{"formula": "WSSe", "sg": "P-3m1", "case": "free-standing 2D crystal, 3-layer stack", "experiment": "WSSe (alloy, P63/mmc): optical gap = 1.77 eV (1 layer, micro-photoluminescence peak)", "xc": "LDA", "computed E_g (direct) [eV]": 1.733}
{"formula": "Sb2Te3", "sg": "R-3m", "case": "free-standing 2D crystal, 1 ML", "xc": "HSE06", "computed E_g (direct) [eV]": 1.113}
{"formula": "Tl2SnCl6", "sg": "Fm-3m", "case": "(111) surface, 17.8 Å film", "xc": "PBE", "computed E_g (direct) [eV]": 2.546}
{"formula": "alpha-cristobalite GeO2", "sg": "P41212", "case": "(001) surface, 5.5 Å film", "experiment": "bulk GeO2 (rutile, P42/mnm): band gap = 4.6 eV (single crystal, spectroscopic ellipsometry)", "xc": "HSE06@PBE", "computed E_g (direct) [eV]": 3.908}
{"formula": "ScNbN2Br2", "sg": "Pmm2", "xc": "PBE+D3(BJ)", "computed E_g (direct) [eV]": 0.846}
{"formula": "alpha-SnSe", "case": "free-standing 2D crystal, 4-layer stack", "experiment": "bulk SnSe (orthorhombic (GeS-type, Pnma)): smallest direct gap = 1.07 eV (single crystal, 20 K, photoreflectance)", "xc": "GLLB-SC", "computed E_g (direct) [eV]": 1.496}
{"formula": "WMoSTe3", "sg": "Cm", "case": "free-standing 2D crystal, 2-layer stack", "xc": "r2SCAN+rVV10", "computed E_g (direct) [eV]": 0.907}
{"formula": "Sc2GaN3", "case": "(10-10)-oriented film, parent-cubic {211} orientation, thickness of about 8 Å, with replacement of the outermost scandium by bismuth", "xc": "WC", "remark": "doubtful: the gap is so narrow that the bands may be crossed or inverted", "computed E_g (direct) [eV]": 0.440}
{"formula": "GeSiO4", "sg": "P21", "xc": "HSE06@PBE", "computed E_g (direct) [eV]": 6.479}
{"formula": "ScZnAlO4", "sg": "R3m", "xc": "HSEsol", "computed E_g (direct) [eV]": 4.998}
{"formula": "CdHgSe2", "sg": "Pmn21", "case": "(110) surface, 11.4 Å slab", "xc": "r2SCAN", "computed E_g (direct) [eV]": 1.007}
{"formula": "LaYO3", "sg": "P3m1", "case": "(11-20) surface, 3.8 Å film", "xc": "HSE06@PBE", "computed E_g (direct) [eV]": 4.576}
{"formula": "InGaAlAs3", "sg": "Imm2", "case": "(010) surface, 4.2 Å film", "xc": "HSE06@PBE", "computed E_g (direct) [eV]": 2.016}
{"formula": "skippenite (Bi2Se2Te)", "case": "free-standing 2D crystal, 3-layer stack", "experiment": "bulk Bi2Se2Te (alloy, R-3m): band gap = 0.25 eV (ARPES at 10-80 K)", "xc": "HSE06@PBE", "computed E_g (direct) [eV]": 1.246}
{"formula": "Sn4Se5S3", "sg": "Cm", "xc": "HSE06@PBE", "computed E_g (direct) [eV]": 1.431}
{"formula": "GaAs", "case": "(110) surface, 10.0 Å slab", "experiment": "bulk GaAs (ZnS type, F-43m): band gap = 1.35 eV (298 K)", "xc": "HSE06@PBE", "computed E_g (direct) [eV]": 1.677}
{"formula": "zinc-blende AlP", "sg": "F-43m", "case": "(110) surface, 5.8 Å slab", "experiment": "bulk AlP (F-43m): smallest direct gap = 3.6 eV (298 K)", "xc": "LDA", "computed E_g (direct) [eV]": 0.504}
{"formula": "WMoS3Se", "sg": "Pm", "case": "free-standing 2D crystal, 3-layer stack", "xc": "LDA", "computed E_g (direct) [eV]": 0.944}
{"formula": "ferroelectric LiNbO3", "sg": "R3c", "experiment": "smallest direct gap = 4.3 eV (single crystal, 298 K, direct transition)", "xc": "HSE06@PBE", "computed E_g (direct) [eV]": 5.507}
{"formula": "InBPSb", "sg": "P3m1", "case": "(11-20) surface, 7.9 Å slab", "xc": "HSE06@PBE", "computed E_g (direct) [eV]": 1.572}
{"formula": "Sr2MoRuO6", "sg": "I4/m", "case": "(100) surface, 11.2 Å slab", "xc": "PBEsol", "computed E_g (direct) [eV]": 0.183}
{"formula": "InGaSe2", "sg": "R3m", "case": "sheet, 4 layers", "xc": "HSE06@PBE", "computed E_g (direct) [eV]": 1.183}
{"formula": "chalcopyrite CuGaSe2", "experiment": "band gap = 1.7 eV (chalcopyrite)", "xc": "PW91", "computed E_g (direct) [eV]": 0.151}
{"formula": "InGaP2", "sg": "Pmn21", "case": "(100) surface, 6.0 Å slab", "experiment": "bulk Ga0.5In0.5P (alloy, F-43m): band gap = 1.9 eV (298 K, direct, random alloy (disordered Ga/In))", "xc": "HSE06@PBE", "computed E_g (direct) [eV]": 1.172}
{"formula": "chalcopyrite MgSnAs2", "sg": "I-42d", "case": "(110) surface, 4.3 Å slab", "xc": "PBE", "computed E_g (direct) [eV]": 1.284}
{"formula": "LuYO3", "sg": "P3m1", "case": "(11-20) surface, 5.4 Å slab", "xc": "PBEsol", "computed E_g (direct) [eV]": 2.462}
{"formula": "CdZnS2", "case": "(11-20)-oriented film, film thickness ~8 Å, plane indexed on the ordered lattice, Se replacing the outermost S atoms", "xc": "HSE06@PBE", "computed E_g (direct) [eV]": 3.132}
{"formula": "2H-SiC", "sg": "P63mc", "case": "(10-10) surface, 10.7 Å film, hydrogen-capped", "experiment": "bulk SiC (cubic, F-43m): smallest direct gap = 6.0 eV (300 K)", "xc": "PBE", "computed E_g (direct) [eV]": 2.996}
{"formula": "YScN2", "sg": "P4/mmm", "case": "(110) surface, 4.7 Å slab", "xc": "HSE06", "computed E_g (direct) [eV]": 1.409}
{"formula": "Th2S3-type Ti2O3", "sg": "Pnma", "xc": "SCAN", "computed E_g (direct) [eV]": 0.356}
{"formula": "Hf2TiSnS8", "sg": "Pm", "case": "free-standing 2D crystal, 2-layer stack", "xc": "HSE03", "computed E_g (direct) [eV]": 1.476}
{"formula": "CdZnTe2", "sg": "R3m", "case": "(11-20) surface, 6.6 Å film", "xc": "HSE06@PBE", "computed E_g (direct) [eV]": 2.375}